Computed values

At the MACE-MPA-0 (machine-learned potential) level, Fe3Ag (space group #221) shows a Hill shear modulus of 50.08 GPa, a Hill Young's modulus EH of 135.5 GPa, a Γ-point frequency of the computational cell's topmost phonon branch of 229.0 cm⁻¹, a ΔH_mix from the Fm-3m end members Ag and Fe of 256.2 meV/atom, a ν_VRH of 0.353 and a polycrystalline longitudinal elastic wave velocity vl of 5.097 km s⁻¹.
In experiments on CsCl (Fm-3m), the volume is 43.24 Å³/atom (diffraction). According to PET-OMAD-S (machine-learned potential), B1 CsCl has a cell volume per atom of 40.9 Å3/atom.